Task: estimate the GGA-PBE result for IrPtSi2 (space group P21/m) (-1.2% biaxial strain in the (001) plane).
Answer: length of lattice vector a 5.408 Å, lattice parameter b 3.536 Å, cell parameter along the c axis 6.158 Å, density 12.51 g cm⁻³, mean NN distance 2.419 Å and smallest first-neighbour distance of silicon 2.405 Å

Task: estimate the PBE+U result for As<sub>3</sub>FeNaO<sub>9</sub> (space group P-6c2).
Answer: length of lattice vector a 6.926 Å and cell parameter along the c axis 10.31 Å

Q: What does GGA-PBEsol give for C<sub>6</sub>Si<sub>5</sub>Sn (space group Pm) (-1.5% equibiaxial strain in (001))?
A: The length of lattice vector a is 5.401 Å, the lattice parameter b is 3.114 Å, the cell parameter along the c axis is 7.783 Å, the density is 4.201 g cm⁻³, the mean NN distance is 1.887 Å and the smallest first-neighbour distance of carbon is 1.821 Å.

Task: estimate the rev-vdW-DF2 result for CPbSiSn (space group P3m1).
Answer: length of lattice vector a 3.280 Å, cell parameter along the c axis 26.02 Å, density 7.521 g cm⁻³ and mean NN distance 2.450 Å

Q: What does GGA-PBE give for ordered Mo<sub>0.5</sub>W<sub>0.5</sub>N (space group P3m1)?
A: The length of lattice vector a is 2.857 Å, the cell parameter along the c axis is 22.95 Å, the density is 12.60 g cm⁻³ and the mean NN distance is 2.178 Å.

Task: estimate the PBE+U result for the sodium barium manganese fluoride NaBaMnF<sub>6</sub> (space group Cc).
Answer: length of lattice vector a 5.614 Å, lattice parameter b 10.02 Å, cell parameter along the c axis 10.89 Å and interaxial angle β in the conventional cell 90.90 degrees

Task: estimate the GGA-PBEsol result for MgZn3S4 (space group Pm-3m) (at 2.5 GPa).
Answer: length of lattice vector a 5.019 Å, density 4.579 g cm⁻³, mean NN distance 2.510 Å, smallest first-neighbour distance of sulfur 2.510 Å, largest S–ligand distance in the first coordination shell 2.510 Å and volumetric change -2.509 %

Q: What does GGA-PBEsol give for the titanium tungsten molybdenum silicide Ti<sub>2</sub>WMoSi<sub>4</sub> (space group Pmm2) (-1.5% equibiaxial strain in (001))?
A: The length of lattice vector a is 3.004 Å, the lattice parameter b is 7.886 Å, the cell parameter along the c axis is 4.786 Å, the density is 7.146 g cm⁻³, the mean NN distance is 2.576 Å and the smallest first-neighbour distance of tungsten is 2.576 Å.

Q: What does GGA-PBE give for the Dy-Mo-Co compound DyMo<sub>2</sub>Co<sub>10</sub> (space group Immm)?
A: The length of lattice vector a is 4.667 Å, the lattice parameter b is 8.415 Å and the cell parameter along the c axis is 8.421 Å.

Q: What does DFT-LDA give for Al<sub>3</sub>AsGaP<sub>3</sub> (space group R3m) (-1.2% strain applied along the [0001] axis)?
A: The length of lattice vector a is 3.886 Å, the cell parameter along the c axis is 37.54 Å, the density is 3.232 g cm⁻³, the mean NN distance is 2.349 Å, the smallest first-neighbour distance of aluminum is 2.338 Å and the largest Al–ligand distance in the first coordination shell is 2.423 Å.

Task: estimate the DFT-LDA result for As<sub>2</sub>In<sub>5</sub>P<sub>2</sub>Sb (space group I-4m2).
Answer: length of lattice vector a 4.275 Å, cell parameter along the c axis 30.14 Å, density 5.473 g cm⁻³ and mean NN distance 2.593 Å

Task: estimate the r²SCAN result for the Ni-Al compound Ni<sub>2</sub>Al (space group P-3m1) (+4.5% strain applied along the [11-20] axis).
Answer: length of lattice vector a 3.943 Å, cell parameter along the c axis 4.902 Å, density 7.042 g cm⁻³, mean NN distance 2.402 Å, smallest first-neighbour distance of nickel 2.378 Å and largest Ni–ligand distance in the first coordination shell 3.032 Å

Task: estimate the r2SCAN+D3(BJ) result for Mo2SeTe3 (space group Pm).
Answer: length of lattice vector a 6.244 Å, lattice parameter b 3.436 Å, cell parameter along the c axis 13.65 Å, density 7.412 g cm⁻³, mean NN distance 2.669 Å and interaxial angle β in the conventional cell 90.11 degrees

Task: estimate the GGA-PBE result for Ba3TiO5 (space group I4/mcm).
Answer: length of lattice vector a 7.398 Å, cell parameter along the c axis 11.97 Å, density 5.473 g cm⁻³ and mean NN distance 2.240 Å

Task: estimate the GGA-PBEsol result for the zirconium tungsten oxide ZrWO<sub>5</sub> (space group Pmn2<sub>1</sub>).
Answer: length of lattice vector a 3.839 Å, lattice parameter b 3.906 Å, cell parameter along the c axis 13.39 Å, density 5.872 g cm⁻³, mean NN distance 1.896 Å and smallest first-neighbour distance of oxygen 1.780 Å

When CoFe (phase not stated) is measured, the density is 8031 kg/m³.
Task: estimate the GGA-PBE result for the Co-Fe compound CoFe (space group P2<sub>1</sub>/m).
Answer: length of lattice vector a 2.464 Å, lattice parameter b 4.004 Å, cell parameter along the c axis 4.697 Å, density 8.367 g cm⁻³ and mean NN distance 2.428 Å

Task: estimate the GGA-PBE result for ordered AlSb<sub>0.75</sub>As<sub>0.25</sub> (space group Amm2).
Answer: length of lattice vector a 4.322 Å, lattice parameter b 8.643 Å, cell parameter along the c axis 12.21 Å, density 3.991 g cm⁻³, mean NN distance 2.599 Å and smallest first-neighbour distance of aluminum 2.536 Å

Q: What does GGA-PBEsol give for Sc4InN5 (space group C2/m) (+1% uniaxial strain along [100])?
A: The length of lattice vector a is 10.64 Å, the lattice parameter b is 3.188 Å, the cell parameter along the c axis is 7.795 Å, the density is 5.272 g cm⁻³, the mean NN distance is 2.211 Å and the smallest first-neighbour distance of scandium is 2.189 Å.

In experiments on unstrained Si3N4 (α, P31c), a = 7.759, c = 5.613 Å and the density is 3.18 g/cm³ (x-ray diffraction).
Q: What does GGA-PBE give for α-silicon nitride (-0.75% equibiaxial strain in (0001))?
A: The length of lattice vector a is 7.751 Å, the cell parameter along the c axis is 5.684 Å, the density is 3.151 g cm⁻³, the mean NN distance is 1.734 Å, the smallest first-neighbour distance of silicon is 1.729 Å and the largest Si–ligand distance in the first coordination shell is 1.757 Å.

Task: estimate the GGA-PBE result for AlAs<sub>2</sub>Ga<sub>2</sub>N (space group P3m1) (-0.75% equibiaxial strain in (0001)).
Answer: length of lattice vector a 3.776 Å, cell parameter along the c axis 9.336 Å, density 4.758 g cm⁻³, mean NN distance 2.200 Å, smallest first-neighbour distance of arsenic 2.391 Å and largest As–ligand distance in the first coordination shell 2.479 Å

When ZrNbP (Pnma) is measured, a = 6.89, b = 3.573, c = 8.358 Å (Guinier X-ray powder diffraction, on the paper's own axes).
Q: What does GGA-PBEsol give for the zirconium niobium phosphide ZrNbP (space group Pnma) (+1.2% equibiaxial strain in (001))?
A: The length of lattice vector a is 6.911 Å, the lattice parameter b is 3.583 Å, the cell parameter along the c axis is 8.182 Å, the density is 7.053 g cm⁻³, the mean NN distance is 2.599 Å and the smallest first-neighbour distance of niobium is 2.535 Å.

In the lab, unstrained SiO2 (P3121) shows a = 4.921, c = 5.416 Å (diffraction). In the lab, unstrained SiO2 (quartz, P3121) shows a density of 2.648 g/cm³ (single crystal, 298 K).
Q: What does GGA-PBEsol give for α-quartz silicon dioxide (-2% strain applied along the [0001] axis)?
A: The length of lattice vector a is 4.972 Å, the cell parameter along the c axis is 5.344 Å, the density is 2.616 g cm⁻³, the mean NN distance is 1.620 Å, the smallest first-neighbour distance of oxygen is 1.620 Å and the largest O–ligand distance in the first coordination shell is 1.624 Å.

As measured, ScAlO3 (perovskite, Pnma) has a density of 4.28 g/cm³.
Q: What does r²SCAN give for scandium aluminate (ScAlO<sub>3</sub>) (space group R3m)?
A: The length of lattice vector a is 5.134 Å, the cell parameter along the c axis is 6.600 Å, the density is 3.966 g cm⁻³ and the mean NN distance is 1.866 Å.

Task: estimate the GGA-PBE result for ordered CdS<sub>0.5</sub>Se<sub>0.5</sub> (space group P3m1) (-1.2% equibiaxial strain in (0001)).
Answer: length of lattice vector a 4.239 Å, cell parameter along the c axis 7.078 Å, density 5.063 g cm⁻³, mean NN distance 2.590 Å, smallest first-neighbour distance of cadmium 2.566 Å and largest Cd–ligand distance in the first coordination shell 2.683 Å

Q: What does PBE+D3(BJ) give for Bi<sub>3</sub>SbTe<sub>6</sub> (space group Pm)?
A: The length of lattice vector a is 7.552 Å, the lattice parameter b is 4.356 Å, the cell parameter along the c axis is 10.40 Å, the density is 7.575 g cm⁻³, the mean NN distance is 3.065 Å and the interaxial angle β in the conventional cell is 104.0 degrees.

Task: estimate the GGA-PBE result for the Fe-Pt-Co compound Fe<sub>3</sub>Pt<sub>2</sub>Co<sub>3</sub> (space group P-4m2) (+0.5% equibiaxial strain in (001)).
Answer: length of lattice vector a 3.695 Å, cell parameter along the c axis 7.430 Å, density 12.02 g cm⁻³, mean NN distance 2.601 Å, smallest first-neighbour distance of platinum 2.594 Å and largest Pt–ligand distance in the first coordination shell 2.647 Å

Measurements on TiSe2 (P-3m1) find a = 3.548, c = 5.988 Å (trigonal C6, 298 K) and a density of 5.26 g/cm³ (hexagonal).
Task: estimate the PBE+D3(BJ) result for 1T-titanium diselenide (space group P-3m1).
Answer: length of lattice vector a 3.482 Å, cell parameter along the c axis 5.867 Å, density 5.549 g cm⁻³ and mean NN distance 2.540 Å

Task: estimate the GGA-PBEsol result for COTa<sub>2</sub> (space group P-6m2) (at a pressure of 15 GPa).
Answer: length of lattice vector a 2.911 Å, cell parameter along the c axis 5.777 Å, density 15.27 g cm⁻³, mean NN distance 2.201 Å and mean distance between the tantalum site and the 6 closest atoms 2.216 Å

Task: estimate the GGA-PBE result for ordered Sc<sub>0.8</sub>Al<sub>0.2</sub>N (space group R-3m).
Answer: length of lattice vector a 3.142 Å, cell parameter along the c axis 38.32 Å, density 4.209 g cm⁻³, mean NN distance 2.209 Å, smallest first-neighbour distance of nitrogen 2.138 Å and largest N–ligand distance in the first coordination shell 2.241 Å

Task: estimate the GGA-PBEsol result for Pb<sub>2</sub>S<sub>2</sub>SnTe (space group Immm) (-1.5% equibiaxial strain in (001)).
Answer: length of lattice vector a 4.183 Å, lattice parameter b 5.958 Å, cell parameter along the c axis 12.88 Å, density 7.502 g cm⁻³, mean NN distance 2.924 Å and smallest first-neighbour distance of tin 2.894 Å

Q: What does GGA-PBE give for K4BiSbO5 (space group Amm2)?
A: The length of lattice vector a is 6.504 Å, the lattice parameter b is 4.048 Å, the cell parameter along the c axis is 18.98 Å, the density is 3.770 g cm⁻³ and the mean NN distance is 2.283 Å.

As measured, AlCl3 (C2/m) has a = 5.914, b = 10.234, c = 6.148 Å (diffraction structure refinement, on the paper's own axes). As measured, unstrained AlCl3 (C2/m) has a density of 2.44 g/cm³ (288 to 298 K).
Q: What does PBE+D3(BJ) give for monoclinic aluminium chloride (space group C2/m) (+0.75% biaxial strain in the (001) plane)?
A: The length of lattice vector a is 5.988 Å, the lattice parameter b is 10.37 Å, the cell parameter along the c axis is 6.184 Å, the density is 2.431 g cm⁻³, the mean NN distance is 2.337 Å and the smallest first-neighbour distance of chlorine is 2.337 Å.